Simulation summary

1. YNi [P21/m]: HSEsol (remark: doubtful: it relaxed to a cell whose proportions differ from the given one's by over 8%) volume 19 Å³ per atom [lab value: YNi (Pnma): volume 20.34 Å³/atom (diffraction)]
2. In3GaTeSeS2 [Cm]: HSE06+D3(BJ) volume 27 Å³ per atom
3. C [Fd-3m]: PET-MAD-S 1.6 (machine-learned potential) volume 6 Å³ per atom [lab value: volume 5.67 Å³/atom (303 K, diffraction)]
4. MgCdS2 (magnesium cadmium sulfide) [I-42d]: r²SCAN volume 24 Å³ per atom
5. AgSbS2 [Pnma]: r2SCAN+D3(BJ)-ATM volume 23 Å³ per atom [lab value: AgSbS2 (C2/c): volume 23.17 Å³/atom (diffraction)]
6. WTiSiGe3 [C2]: GAM (remark: doubtful: it relaxed to a cell whose proportions differ from the given one's by over 8%) volume 14 Å³ per atom
7. WAs2 (tungsten arsenide) [C2/m], +1% uniaxial strain along [010]: OFR2 volume 17 Å³ per atom
8. Ba3Ca3Bi2SbH3 [R32], at 2 GPa: r²SCAN volume 28 Å³ per atom
9. Ga2BN2P [Imm2], +2% uniaxial strain along [001]: GGA-PBEsol volume 12 Å³ per atom
10. intermetallic Mg4Al [Immm]: PET-OMAD-S (machine-learned potential) volume 21 Å³ per atom
11. YGaAl3N5 (yttrium gallium aluminum nitride) [Imm2], +1.5% biaxial strain in the (100) plane: r²SCAN volume 12 Å³ per atom
12. Pb3CdTe4 [Pmmm]: HSE volume 33 Å³ per atom